First-principles data

formula, space group, case, experiment, functional, remark, result
SnSi2Ge3, I-4m2, "(100) slab, 8.2 Å layer with hydrogen surface passivation", -, DFT (PBEsol), -, ionization energy 4.4 eV
PbSi2Ge3, I-4m2, "(100) slab, 4.1 Å slab", -, DFT (PBE), -, γ_surf 0.6 J m-2
GaAlSbAs, R3m, -, -, DFT (r2SCAN), -, a 4.176 angstrom; c-axis lattice parameter 20.53 angstrom
NbMoTe4, P-6m2, -, -, rVV10, -, V/N 27 Å³ per atom
MnS2, Fd-3m, "(001) surface, 4.7 Å film", -, DFT (PBEsol), -, average DOS within approximately ±0.2 eV of the Fermi level 0.538 states/eV per atom; spin polarisation near the Fermi level -6.66 %; max. atomic spin moment ms 1.545 μB
Cd4Zn2S3Se3, P3m1, "neutral cadmium vacancy (V_Cd) (site 3 of 4), periodic cell with 36 atoms", -, DFT (PBEsol), -, average outward displacement of the defect's nearest neighbors -0.295 angstrom; largest displacement of a host atom 0.350 angstrom
InAlAsBi, R3m, "selenium-for-arsenic substitution (Se_As), substituted fraction x = 1/7", -, DFT (PBE), -, substitution energy E_sub -0.1 eV
Al5P4As, R3m, "(11-20) slab, 7.9 Å slab", -, DFT (PBE), -, ionization energy 5.7 eV
SrMgSeTe, R3m, "(11-20) slab, 8.7 Å slab", -, hybrid DFT (HSE06), -, calculated band gap 2.6 eV
CaZn2As2, P-3m1, "(10-11) slab, 9.7 Å slab", -, PET-OMAD-S (machine-learned potential), -, γ_surf 0.8 J m-2
MnHgSeTe, P3m1, "(11-20) slab, 4.4 Å slab", -, DFT-LDA, not the ground state, electron affinity (EA) 4.4 eV
MnNi3, -, "(111)-oriented film, ~8 Å thick, outermost Ni replaced by Pt", -, DFT (PBE), -, average DOS within approximately ±0.2 eV of the Fermi level 2.187 states/eV per atom
TaNb3N4, Pmm2, "neutral niobium vacancy (V_Nb) (site 3 of 3), periodic cell with 32 atoms", -, rev-vdW-DF2, -, average DOS within approximately ±0.4 eV of the Fermi level 0.266 states/eV per atom
wilkmanite (Ni3Se4), -, -, volume 16.79 Å³/atom (diffraction), DFT (PBEsol), -, V/N 16 Å³ per atom
HfNbC2, Pmmn, "(010) slab, 9.1 Å slab", -, WC, -, work function Φ 3.9 eV
CdSnS2, R3m, "2D form, 1 layer thick", -, PBE+D3(BJ), -, harmonic average of the effective mass of holes over crystal directions 0.279 mₑ